Simulation summary

1. Ba₂CaMoO₆ (space group #225), (001)-plane biaxial strain: +1.5%: PBE V/N 15.5 Å³/atom; vs observed: unstrained Ba2CaMoO6 (Fm-3m): volume 14.71 Å³/atom (diffraction)
2. Cu₂ZnSnSe₄ (CZTSe) (space group #121): r²SCAN V/N 23.1 Å³/atom; vs observed: volume 22.93 Å³/atom (diffraction)
3. Cs₂Ge₂Br₃I₃ (space group #47), at a pressure of 1.5 GPa: PBE V/N 37.2 Å³/atom
4. BaCaGa₄O₈ (space group #44), (001)-plane biaxial strain: -1%: PET-OMAD-S (machine-learned potential) V/N 13.7 Å³/atom; vs observed: unstrained BaCaGa4O8 (Imm2): volume 14.01 Å³/atom (293 K, diffraction)
5. WSiC2 (space group P63mc): MACE-MPA-0 (machine-learned potential) V/N 11.5 Å³/atom
6. SnPt₂S₆ (space group #162), (0001)-plane biaxial strain: +1%: SevenNet-l3i5+D3(BJ) (machine-learned potential) V/N 19.8 Å³/atom
7. PbGe₃ (space group #12): LDA V/N 26.7 Å³/atom
8. BN (space group P63/mmc), -1% biaxial strain in the (0001) plane: rVV10 V/N 9.0 Å³/atom; vs observed: unstrained BN (P63/mmc): volume 9.04 Å³/atom (diffraction)
9. Li₂PdAl (space group #216): PBE V/N 14.2 Å³/atom; vs observed: volume 13.72 Å³/atom (diffraction)
10. ScMnSi (space group #189), FM state: PBEsol V/N 15.1 Å³/atom
11. Hf₂TaC₃ (space group #12): MACE-MPA-0 (machine-learned potential) V/N 12.0 Å³/atom
12. scheelite-type SiZrO₄, at a pressure of 3 GPa: PBEsol V/N 9.7 Å³/atom; vs observed: SiZrO4 (I41/a) at ambient pressure: volume 10.09 Å³/atom (diffraction)
13. cubic cesium germanium bromide (space group #221): PBEsol V/N 32.6 Å³/atom
14. rutile molybdenum dioxide (space group #136): PBE+D3(BJ)-ATM V/N 11.5 Å³/atom; vs observed: volume 11.02 Å³/atom (diffraction)
15. Ag₂CuSn (space group #31), (001)-plane biaxial strain: -2.4%: PET-MAD-S 1.6 (machine-learned potential) V/N 17.0 Å³/atom
16. Hf₂Al₃C₄ (space group #194): PBE V/N 11.9 Å³/atom